With GGA-PBEsol, we obtain for Cs3MoO3H3 (space group R3) a volume of 19.6 Å³ per atom.

With r²SCAN+D3(BJ), we obtain for HP1-silicon disulfide (+3.6% shear, axes [010] and [100]) a mean electron mass of 0.56 electron masses.

Calculations on rhombohedral Ta3W4 (space group R3m) with DFT-LDA (remark: doubtful: it includes the strain energy of another functional's geometry) yield an energy of formation of -0.08 eV per atom.

Calculations on tetragonal ordered GaTe0.5S0.5 (space group P4/mmm) (constrained to the Al2TeS lattice) with DFT-LDA (remark: without LO-TO splitting) yield a top optical phonon of 205 cm⁻¹.

Calculations on Ba3Mn2FeO9 (space group P3m1) with BEEF-vdW yield a net moment of 0.27 μB per atom.

With TASK, we obtain for trigonal PbMn2Cl6 (space group P-31m) a largest spin moment on one atom of 4.630 μB.

Calculations on tetragonal LaZr2Ir2 (space group I4/mmm) with BEEF-vdW yield an energy of formation of -0.77 eV per atom.

With HSE, we obtain for NbMo (space group C2/m) a bulk modulus of 231 GPa.

Calculations on rock-salt BaO (space group Fm-3m) with HSE yield a volume of 21.1 Å³ per atom.

Calculations on monoclinic NbPtS2Te2 (space group P2/m) with LDA (VWN) yield a density of states within about 0.2 eV of the Fermi level of 0.559 states/eV per atom.

With r²SCAN, we obtain for orthorhombic LiMnPO (space group Pmma) a lattice constant a of 5.528 Å, a lattice constant b of 3.078 Å, a lattice constant c of 6.213 Å, a density of 3.420 g/cm³ and a mean distance to the nearest neighbour of 2.008 Å.

Calculations on hexagonal Zr3Pd2NiAl3 (space group P-62m) (under uniaxial strain of -1% in the [11-20] direction) with r²SCAN yield a mean transverse strain of 0.407 %.

Calculations on TiTa2Mo (space group Pm-3m) with rMS-RPBEl (remark: doubtful: it includes the strain energy of another functional's geometry) yield an energy relative to the Fm-3m order of -8.964 meV/atom.

Calculations on orthorhombic In4GaB2P7 (space group Imm2) with MACE-MPA-0 (machine-learned potential) yield an energy of formation of -0.05 eV per atom.

Calculations on tetragonal Rb2MnF5 (space group P4/mmm) (constrained to the Cs2MnF5 lattice) with HSE yield a largest spin moment on one atom of 3.774 μB. Experimentally, unstrained Rb2MnF5 (P4/mmm) has an ordered moment of 3.3 μB (for Mn, neutron powder diffraction).

With optB86b-vdW+U, we obtain for chalcopyrite CuAlSe2 (space group I-42d) (-1.5% biaxial strain in the (100) plane) a hole mass (harmonic mean over directions) of 0.389 m_e.